formula & space group & case & method & remark & result & measured \\
\hline
a-Al$_2$O$_3$ with an OH site density of 7.2 sites/nm² & - & Mo(CO)6 adsorbed on a full inhibitor layer of (dimethylamino)dimethyl(octyl)silane (bound by SiMe2(nOct)(NMe2) + H* → SiC10H23* + C2H7N; 2.7 per nm²), less one molecule per cell,, A = 1.11 nm² per cell & ωB97M-V//r2SCAN+rVV10 & not checked against measurements; one patch of a glass that a learned potential made; the slab has a lower form & energy of molecular adsorption, with negative values meaning bound -0.61 eV & - \\
amorphous In-Zn-O with In:Zn = 1:3 & - & O atom (bonded to 4 Zn; 3.07 Å from the defect) at an O vacancy (charge 0; the missing O was bonded to 2 In and 1 Zn; nearest metals Zn at 1.6 Å, In at 1.9 Å, In at 2.3 Å, Zn at 2.7 Å and Zn at 3.1 Å) & LAK on r2SCAN geometries & such values missed their lab check; a learned potential made the glass; it may ionize in a larger cell & NQCC C_Q for ¹⁷O 2.65 MHz & - \\
NaCl-type MgO–BeO superlattice with (001) orientation & - & 5 and 1 cation planes in turn, stress-free, space group Pmc21, pseudocubic axes a ≤ b & LDA & not checked against measurements; functionals give different space groups & a 4.182 Å; unit-cell dimension b 4.188 Å; unit-cell edge length c 4.002 Å; unit-cell volume per formula unit (V/Z) 17.52 Å3 & - \\
the reaction AlClF2* → AlF2* + Cl* on Al-terminated RuAl(100) & - & - & r2SCAN+rVV10//rev-vdW-DF2 & this method puts whole depositions too far uphill & ΔE$_r$ (each adsorbed species calculated separately) 1.00 eV & - \\
polar orthorhombic HfO$_2$ whose cation sites are 6.25% Al and 3.12% Si, with 1.56% of the O sites vacant to compensate & - & fully relaxed (zero stress), one Hf$_{29}$Al$_2$SiO$_{63}$ SQS realization, single ferroelectric domain, Voigt axes 1 ∥ long lattice vector and 3 ∥ P counted from fluorite & LDA & not checked against measurements & effective piezoelectric coefficient d33,f of a clamped film along c -3.93 pm/V & - \\
solid Mg(thd)2(tmeda) & - & molecular solid, space group P21/c, 4 f.u. per primitive cell, ordered approximation to the disordered crystal & r2SCAN+rVV10//rev-vdW-DF2 & the same calculation in rev-vdW-DF2 missed its lab check on differences between like compounds & electronic sublimation energy (no vibrational corrections) 142.2 kJ mol⁻¹; heat of sublimation at 298 K (approximated as static energy − 2RT) 137.3 kJ mol⁻¹ & - \\
pristine aluminum (111) substrate & - & N atom (bonded to 3 Al of the surface) of adsorbed atomic N, at a coverage of 0.91/nm² & r2SCAN+rVV10 & - & nitrogen–aluminum bond distance to the surface 1.83 Å; height above the topmost non-hydrogen atom of the adsorbate-free surface 0.9 Å & - \\
SiH3(NMe2) adsorbed on Si(110), with one H on each top Si atom & - & molecular adsorption, coverage 0.80 nm⁻² & HSE06-D3//r2SCAN+rVV10 & not checked against measurements & adsorption energy E$_{ads}$ (negative = exothermic) -0.43 eV & - \\
N vacancy near the interface of pseudomorphic Al$_{0.25}$Ga$_{0.75}$N on GaN(0001) & - & GaN (000$\bar{1}$) N-face against Al$_{0.25}$Ga$_{0.75}$N, interface 2, 6.2 Å into GaN, site bonded to 4 Ga & HSE & one site in one model; this method missed its lab check & vertical charge transition level above the GaN VBM (charge +1 → 0) 3.70 eV; E(q = 0, geometry of q = +1) − E(q = 0, relaxed geometry) 0.59 eV; vertical charge transition level above the GaN VBM (charge 0 → +1) 2.31 eV; E(q = +1, geometry of q = 0) − E(q = +1, relaxed geometry) 0.81 eV; mass-weighted distortion ΔQ (+1/0) 3.2 amu^½ Å & - \\
Ti(OMe)4 adsorbed on α-quartz SiO2(0001) with 9.7 geminal silanols per nm² & - & molecular adsorption, coverage 0.70 nm⁻² & RPBE-D3//r2SCAN+rVV10 & the same calculation in r2SCAN+rVV10 missed its lab check; counts from the monomer, though the vapour can be largely dimers & adsorption energy E$_{ads}$ (negative = exothermic) -0.73 eV & - \\
monoclinic InGaZnO$_4$ (IGZO) & P2/m & complex of N substituting for O and Li substituting for Zn, Ga and Zn ordered in rows, charge +1, spin 1/2, on the O site with 2 Ga and 2 Zn at a mean 2.03 Å, about C1 symmetry, nucleus: Ga with 4 O at 1.87 to 2.06 Å and 1 N at 2.10 Å, 2.1 Å from the atom with the most spin & HSE & this charge is never the stable one & C$_Q$(⁶⁹Ga) 19.8 MHz; electric field gradient asymmetry parameter 0.38; atomic spin population (Voronoi partitioning) 0.012 electrons; PAW-sphere s spin population of the atom 0.001 electrons; p-projected spin magnetization within the atom's PAW sphere 0.006 electrons; N$_d$↑ − N$_d$↓ in the atom's PAW sphere 0.007 electrons & - \\
tetragonal Pd5 Si1 Sn1 & P4/mmm & - & r²SCAN & - & a 3.974 Å; cell parameter along the c axis 6.938 Å & a = 3.95, c = 6.959 Å (cell quoted from ICSD entry 649621) \\
gas-phase dissociation ZnMe(CH2tBu) → Zn(CH2tBu) + CH3 & - & - & B2GP-PLYP-D3(BJ)//ωB97X-D3(BJ) & not checked against measurements & bond dissociation energy D_0 3.03 eV & - \\
Si3Ge (P-4m2) with Te on 4.17% of the Si sites (1.5×10²¹ cm⁻³) & - & ordered alloy, periodic array of neutral dopants, site beside 2 Si and 2 Ge, at the undoped r2SCAN lattice, a competing form, moved to the site beside 4 Si, site symmetry -42m & r²SCAN & not checked against measurements & energy relative to the preferred form with site symmetry mm2 0.25 eV; mean nearest-neighbour distance of tellurium 2.659 Å; Te displacement from the substitutional site 0.00 Å & - \\
reaction Ni(iPr-amd)2* → Ni(CH3CH(CH3)NC(CH3)NC(CH3)CH3)(iPr-amd)* + H* on Al/Ni-terminated NiAl(110) & - & iPr-amd: N,N'-diisopropylacetamidinate & RPBE//rev-vdW-DF2 & - & saddle-point energy with respect to the gaseous reactant 2.22 eV & - \\
monoclinic hafnium oxide & - & Ti substituting for Hf, charge +1, spin 1/2, about C1 symmetry, nucleus: O with 1 Ti at 1.88 Å and 2 Hf at 2.16 to 2.21 Å, 2.6 Å from the atom with the most spin & DD-PBE0 on HSE06 geometries & - & isotropic hyperfine parameter a for ¹⁷O -13.3 MHz; anisotropic part b of the ¹⁷O hyperfine interaction (A∥ = a$_{iso}$ + 2b) -14.7 MHz; ¹⁷O quadrupole coupling constant -2.01 MHz; atomic spin population (Voronoi partitioning) 0.088 electrons & - \\
GaAs (gallium arsenide) & F$\bar{4}$3m & ordered alloy with C on 1 of 8 Ga sites, neutral Ga$_7$CAs$_8$ supercell, space group F$\bar{4}$3m, uniaxial tension along [111], all other stress components relaxed & r²SCAN & the structure may change to another form before the highest stress; run without spin, though a magnetic state lies lower at the highest stress & [1$\bar{1}$0] lateral strain at a longitudinal tensile strain of 11.6% -1.6 %; [1$\bar{1}$0] lateral strain at a longitudinal tensile strain of 11.9% -1.7 %; [1$\bar{1}$0] lateral strain at a longitudinal tensile strain of 12.5% -1.6 %; [1$\bar{1}$0] lateral strain at a longitudinal tensile strain of 15% -1.7 %; [1$\bar{1}$0] lateral strain at a longitudinal tensile strain of 17.5% -1.7 %; [1$\bar{1}$0] lateral strain at a longitudinal tensile strain of 20% -1.8 % & - \\
L12 ScPd$_3$ & Pm$\bar{3}$m & - & r2SCAN + Boltzmann transport with electron-phonon scattering & this method missed its lab check on Hall coefficients for a constant mean free path & normal Hall coefficient at 295 K (low field, negative for n-type conduction) 0.329 ×10⁻¹⁰ m³/C; Hall mobility limited by electron-phonon scattering at T = 295 K 3.0 cm²/(V s) & - \\
the reaction 2 Al(CH3CH(CH2)CH3)3(g) + 1/2 [RhCl(CO)2]2(g) → RhAl(s) + Al(CH3CH(CH2)CH3)2Cl(g) + 4 CH3C(CH2)CH3(g) + 2 CO(g) + 2 H2(g) & - & - & ωB97M(2) with measured sublimation enthalpies and rev-vdW-DF2's formation energy of the solid & the same calculation in ωB97M-V missed its lab check & enthalpy change of the reaction at 298 K 0.47 eV & - \\
reaction Mo(PhEt)2* → Mo(cyclo[C(CHCH3)CHCHCHCHCH])(PhEt)* + H* on Mo(110) precovered with 0.6 PhEt per nm² & - & 1.75 nm² cell, PhEt: ethylbenzene & harmonic transition-state theory on RPBE//rev-vdW-DF2 & any barrier to entering the layer is left out; may be too fast, as any rise to the separated fragments isn't counted & log10 of the reactive sticking probability at 300 °C, assuming no blocking by the layer -11.6 & - \\
AlN in the flat-layer P6_3/mmc-type hexagonal structure (planarity imposed), 33.3% of cation sites occupied by Gd & - & epitaxially strained to the (0001) plane of the wurtzite phase at 0% biaxial strain, single Al$_{32}$Gd$_{16}$N$_{48}$ SQS & r²SCAN & not checked against measurements & film energy relative to the wurtzite-type film 370.1 meV per formula unit & - \\
the gas-phase reaction SiI3CH2CHCH2 → SiI2CHCHCH2 + HI & - & - & ωB97M-V//PBE0-D3(BJ) & not checked against measurements & molar enthalpy of reaction at 298 K 287.5 kJ mol⁻¹ & - \\
pristine cobalt (0001) substrate & - & surface Co atom (bonded to H and 9 Co; level with the adsorbate-free surface's top heavy atom; one of 2 alike) beside reacted MeSH (split into CH3S (on Co) and H (on Co)), at a coverage of 1.19/nm² & PBEsol ΔSCF on r2SCAN+rVV10 geometries & its lab check passed, but had no case like this; its calibration, in a metal, may not carry over; other products may be lower; about the mean of a spin-split line & BE(Co 2p3/2) relative to the Fermi edge with single-line experimental calibration 778.19 eV & - \\
NH$_2$/NH-terminated amorphous Si$_3$N$_4$ (4.3 NH$_2$/nm², 4.3 NH/nm²) & - & reaction [C5H7O2]* + Mo(NtBu)2(NMe2)2 → NMe2* + [C5H7O2]Mo(NtBu)2(NMe2) (Mo(NtBu)2(NMe2)2 = bis(tert-butylimido)bis(dimethylamido)molybdenum) at a full inhibitor layer of acetylacetone (enol) (bound by Hacac + NH2* → C5H7O2* + NH3; 3.4 per nm²), 10 Pa gas pressure, 1.16 nm² cell & transition-state theory on optB88-vdW//r2SCAN+rVV10 & not checked against measurements; crowded by its periodic images; from a constrained structure, not a true saddle; its edge-sharing tetrahedra may be unusually reactive; one patch of a glass that a learned potential made; the slab has a lower form; with estimated vibrations & activation energy for reaction out of the adsorbed state from the Arrhenius equation at 250 °C 5.65 eV; log10(k/s⁻¹) from the adsorbed state at 250 °C -43.8 & - \\